Within GGA-PBEsol, tetragonal SnCdAu2S4 (I-42m) is found to have a volume of 23.6 Å³ per atom.
Within r²SCAN, rhombohedral Ir3Sc4 (R-3m) is found to have a volume of 18.6 Å³ per atom.
Within HISS, rhombohedral silver indium diselenide (AgInSe2) (R-3m) is found to have a volume of 22.5 Å³ per atom. In the lab, AgInSe2 (I-42d) shows a volume of 27.00 Å³/atom (diffraction).
Ba2PbGe2O7 (I4/mmm) (at 10 GPa) was studied in r²SCAN, where its volume equals 12.5 Å³ per atom.
TaNb2MoCo8 (P3m1) was studied in MACE-MPA-0 (machine-learned potential), where its volume equals 12.7 Å³ per atom.
Within r²SCAN, orthorhombic FeMgLiO3 (Imm2) (-1.5% strain applied along the [001] axis) is found to have a volume of 8.9 Å³ per atom.
triclinic HgCdMg4Te6 (P1) was studied in GGA-PBEsol, where its volume equals 33.7 Å³ per atom.
Within r²SCAN+D3(BJ), CaYAg2Sn2 (P-3m1) is found to have a volume of 23.9 Å³ per atom.
Within HSE, CsPbBr3 (R-3c) is found to have a volume of 41.5 Å³ per atom. In experiments on CsPbBr3 (Pnma), the volume is 39.83 Å³/atom (diffraction).
orthorhombic Co4Zr3Si4 (Immm) ((001) plane strained biaxially by -1.6%) was studied in GGA-PBEsol, where its volume equals 13.5 Å³ per atom.
Within LDA, trigonal Sn3HfSe8 (P-3m1) is found to have a volume of 24.7 Å³ per atom.
TaRu3 (Pmm2) was studied in MS-PBEl, where its volume equals 14.5 Å³ per atom.